Simulation summary

Calculations on trigonal Bi2Mg2Ca [P-3m1] (-0.75% (0001) biaxial strain) with LDA yield a volume of 28.3 Å³/atom. When unstrained Bi2Mg2Ca (P-3m1) is measured, the volume is 29.57 Å³/atom (173 K, diffraction).
With M06-HF, we obtain for tetragonal AlGa2ScN4 [I-4] a calculated minimum direct band gap of 9.793 eV.
Calculations on monoclinic Nb2Ta2AsP3 [Cm] with r2SCAN+SOC yield a ΔHf of -0.97 eV atom⁻¹.
Calculations on orthorhombic Ga2Al2N2PAs [Fmm2] with LDA (remark: doubtful: it includes the strain energy of another functional's geometry) yield a formation energy referenced to the I-42m phases of Ga4N2PAs and Al4N2PAs of -4.962 meV per atom.